Simulation summary

## Cr7C5 (No. 63)
r2SCAN results
mass per unit volume: 6.15 g/cc
energy relative to competing phases: 54 meV atom⁻¹
E_coh: 5.16 eV/atom
DOS(EF): 0.32 per eV per atom

## Zr6N5 (No. 12)
r2SCAN results
ΔHf: -1.80 eV/atom

## scandium orthoaluminate (No. 185), (21-30)-oriented surface
r2SCAN results
specific surface energy: 1.42 J/m^2

## PdCo2 (No. 139), (103)-oriented surface
r2SCAN results
specific surface energy: 1.85 J/m^2

## Ni6Fe2P (No. 65)
LDA results
B0: 233 GPa

## NaKB2Te2O10 (No. 33), neutral vacant O site, O-rich
r2SCAN results
E_form: 2.01 eV

## Ag2MgSnSe4 (I-42m), interstitial H
r2SCAN+rVV10, against HSE06's band edges results
distance of the deepest charge transition level from the closer band edge: 0.06 eV
position of the defect's donor level below E_CBM: 0.06 eV
energy of the defect's acceptor level (E_VBM = 0): 0.96 eV
H⁺ interstitial formation energy at the valence band edge: 0.77 eV

## SrAlSiN3 (Cc)
an estimate of Ce³⁺'s light (PBEsol ΔSCF and a learned potential's force constants) results
Ce(III) luminescence Stokes shift (est.): 0.43 eV
estimated bandwidth of each component of the Ce³⁺ emission doublet at 300 K: 261 meV

## Ga3Tl2Li3K4F18 (No. 71)
r2SCAN results
B0: 54 GPa

## ordered Ga0.5Al1.5O3 (No. 44)
HSE06 results
calculated band gap: 4.44 eV
experiment: Ga0.5Al1.5O3 (alloy, R-3c): band gap = 7.88 eV (film, XPS energy-loss onset)

## Ga3Se4 (No. 215)
r2SCAN+rVV10 results
ΔHf: -0.55 eV/atom

## CdBeO2 (Pna21), (110) surface
r2SCAN results
specific surface energy: 1.08 J/m^2

## Cs2Li2SeS (Pmma), (110) surface, atoms: as cut
HSE06, as a correction to r2SCAN results
IP_HSE06: 4.59 eV
electron affinity (EA) from the HSE06 hybrid functional: 1.13 eV

## Zr4C3Bi2 (No. 164)
r2SCAN results
mass per unit volume: 8.06 g/cc
E_coh: 6.40 eV/atom
DOS(EF): 0.178 per eV per atom

## Th4Ba2LiKN3F13 (No. 65)
r2SCAN+rVV10 results
mass per unit volume: 7.11 g/cc
energy relative to competing phases: -1 meV atom⁻¹
E_coh: 6.16 eV/atom

## CdAg2SiTeSe3 (No. 8)
r2SCANh results
calculated direct band gap: 1.30 eV
mass per unit volume: 5.54 g/cc
energy relative to competing phases: 45 meV atom⁻¹

## Ga2Ta6Ge9As (No. 5), (001)-oriented surface
LDA results
vacuum work function: 4.59 eV

## VNb11B12 (No. 6), O at an interstitial site
r2SCAN results
effective volume of one added oxygen atom: 7.2 Å³
change in total cell magnetisation on addition of one oxygen atom: 0.00 μ_B

## Mg6Sc15B18F2 (No. 157)
r2SCAN results
B0: 103 GPa

## LaB2C (No. 55)
r2SCAN results
G: 109 GPa
elastic modulus: 266 GPa

## Pd3RhBa4 (No. 164)
r2SCAN results
ΔHf: -0.48 eV/atom

## Sn2Ti6B (No. 225)
r2SCAN results
mass per unit volume: 5.87 g/cc
energy relative to competing phases: 49 meV atom⁻¹
E_coh: 4.97 eV/atom
DOS(EF): 0.92 per eV per atom

## lithium hexachlorohafnate (No. 148)
r2SCAN+D4 results
G: 10 GPa
elastic modulus: 24 GPa

## LaBO3 (R-3c)
HSE06 results
calculated band gap: 6.31 eV

## MgGa2Se4 (Pnnm)
G0W0 with spin-orbit coupling results
calculated band gap: 2.83 eV
experiment: MgGa2Se4 (defect chalcopyrite-like, tetragonal, I-4): band gap = 2.96 eV (powder, 300 K, UV-Vis-NIR diffuse reflectance)

## In3TeSe2 (No. 185)
r2SCAN+rVV10 results
ΔHf: -0.57 eV/atom

## Li2SiS3 (No. 36)
r2SCAN+rVV10 results
G: 19 GPa
elastic modulus: 49 GPa

## Cu4PtPd2 (No. 166)
r2SCAN results
G: 68 GPa
elastic modulus: 182 GPa

## RhBi4 (Im-3m)
r2SCAN results
net magnetic moment μ: 0.00 μB per atom

## HfBa3O5 (No. 140)
HSE06 results
ΔHf: -2.93 eV/atom

## Rb2Ti30Mo6N39 (P-31m)
r2SCAN results
surface energy for the energetically favored orientation and termination: 0.11 J/m^2
work function Φ for the most stable facet and termination: 2.17 eV

## Al6RbSi2F27 (No. 155)
r2SCAN results
volume: 11.6 Å³ per atom